DFT results

hexagonal MoTaS4 [P-6m2] was studied in LDA (remark: doubtful: it includes the strain energy of another functional's geometry), where its enthalpy of formation equals -1.14 eV per atom. Within r2SCAN, HfNF [F-43m] is found to have a ν_H of 0.320, a v_L (polycrystal) of 5.894 km s⁻¹, a polycrystalline transverse sound velocity of 3.032 km s⁻¹ and a Debye temperature (elastic) of 452.2 K. Within PBEsol, In3AlO6 [Cm] is found to have an enthalpy of formation of -1.86 eV per atom. tetragonal PbWSe4 [I41/a] was studied in PBEsol, where its enthalpy of formation equals -0.17 eV per atom. monoclinic TaNbCN [Pm] (+1% biaxial strain in the (001) plane) was studied in PW91, where its cell volume per atom equals 11.5 Å^3/atom. cubic perovskite RbFeF3 was studied in PBEsol (remark: not the ground state), where its cell volume per atom equals 14.1 Å^3/atom. Within r2SCAN, tetragonal Hf2Ge [I4/mcm] (+2% biaxial strain in the (001) plane) is found to have a N(E) within ~0.2 eV of E_F of 0.358 states/eV per atom. trigonal Sn6S [P-31c] was studied in GFN1-xTB (tight binding), where its incompressibility equals 134 GPa. Within LAK, cubic ErZnPb [F-43m] (+3% biaxial strain in the (001) plane) (remark: not the ground state) is found to have a net magnetic moment μ of 0.90 μB/atom. Within PBEsol, monoclinic ordered Mg0.5Zn0.5O [Cm] is found to have an a-axis lattice constant of 16.87 Å, a b-axis length of 3.268 Å, a lattice constant c of 5.165 Å, a density of 4.258 g/cm³, an avg. NN distance r_NN of 1.970 Å and an angle β between the conventional lattice vectors a and c of 90.00 degrees. orthorhombic In3Mn2CoO9 [Cmc21] was studied in r2SCAN, where its net magnetic moment μ equals 0.00 μB/atom. Within PET-MAD-S 1.6 (machine-learned potential), tetragonal YPt2PbP [P4/nmm] is found to have a lowest optical-branch frequency at the BZ center (negative for an imaginary mode) of -51.14 cm-1. Within PW91, wurtzite GaSb [P63mc] (-0.5% uniaxial strain along [11-20]) is found to have a cell volume per atom of 30.2 Å^3/atom. Within PBEsol, orthorhombic ordered Ta0.25Nb0.75N [Pmm2] (+3% biaxial strain in the (001) plane) is found to have a lowest optical-branch frequency at the BZ center (negative for an imaginary mode) of 162.5 cm-1. hexagonal MgCo6Ge6 [P6/mmm] was studied in r2SCAN, where its N(E) within ~0.4 eV of E_F equals 0.437 states/eV per atom. A two-dimensional crystal of HfSn3Se6S2 (+1.5% biaxial strain in its plane) was studied in optB86b-vdW, where its average electron effective mass equals 0.34 m₀. Within PBE, orthorhombic Cs3KRb2Cl3Br3 [Cmm2] (+3.6% biaxial strain in the (010) plane, other dimensions held) is found to have an average electron effective mass of 0.36 m₀. rhombohedral ZrTaC2 [R-3m] was studied in SevenNet-0 (machine-learned potential), where its cell volume per atom equals 12.2 Å^3/atom. zinc-blende GaAs [F-43m] (-1.5% biaxial strain in the (001) plane) was studied in WC (remark: doubtful: the gap is so narrow that the bands may be crossed or inverted), where its calculated E_gap equals 0.10 eV. When unstrained GaAs (zincblende, F-43m) is measured, the band gap is 1.42 eV (300 K, spectroscopic ellipsometry). Within PBE, rocksalt VN [Fm-3m] (remark: doubtful) is found to have an elastic stiffness coefficient c11 of 618.9 GPa. Experiment gives VN (Fm-3m) a C11 of 533 GPa (film, line-focus acoustic microscopy). Within SevenNet-l3i5 (machine-learned potential), HfTa3O8 [Pmmm] is found to have a cell volume per atom of 12.2 Å^3/atom. Within rVV10, orthorhombic ordered Sn0.5Ge0.5O2 [Cmmm] is found to have a calculated E_g (direct) of 0.408 eV. Within PBE, trigonal TaMoCN [P3m1] (+2.4% shear strain between [0001] and [1-100]) is found to have a calculated E_gap of 0.00 eV. orthorhombic Hf3Ni2Si3 [Cmcm] (-1% biaxial strain in the (001) plane) was studied in PBEsol, where its first-shell Ni bond distance (max.) equals 2.363 Å and its perpendicular strain ε_⊥ along the (001) normal equals 0.693 %. tetragonal YScV2Si4S4 [I4mm] (+2.4% biaxial strain in the (001) plane) was studied in PBEsol, where its cell volume per atom equals 16.1 Å^3/atom. Within r2SCAN+rVV10, monoclinic ordered WS0.75Se0.5Te0.75 [Pm] (+3% biaxial strain in the (001) plane) is found to have an a-axis lattice constant of 6.154 Å, a b-axis length of 3.407 Å, a lattice constant c of 13.61 Å, a density of 7.988 g/cm³, an avg. NN distance r_NN of 2.554 Å and a shortest bond length from Se to its first coordination sphere of 2.514 Å. Within SevenNet-l3i5 (machine-learned potential), monoclinic W2MoGe3Si3 [Cm] (+1.5% biaxial strain in the (001) plane, other dimensions held) is found to have a strain energy per atom of 8.795 meV atom⁻¹ and a direction-averaged in-plane stress σ_ip (positive for tension) of 6.153 GPa. Within PBEsol, fcc Ti is found to have a cell volume per atom of 16.6 Å^3/atom. Measurements on Ti (P63/mmc) find a volume of 17.64 Å³/atom (diffraction). Within PBE0, BiTeCl [P63mc] (-0.8% biaxial strain in the (0001) plane) is found to have a calculated E_g (direct) of 2.493 eV. Measurements on unstrained BiTeCl (polar hexagonal layered, P63mc) find a band gap of 0.7 eV (optical spectroscopy). monoclinic Sc2Cd3SnO8 [Cm] was studied in PBEsol0, where its calculated E_gap equals 3.01 eV. orthorhombic CoNiGeSi [Pmm2] (+2.4% biaxial strain in the (010) plane, other dimensions held) was studied in AM05, where its calculated E_gap equals 0.00 eV. Within optB88-vdW, fluorite-type AuGa2 is found to have a cell volume per atom of 20.0 Å^3/atom. As measured, it has a volume of 18.57 Å³/atom (diffraction).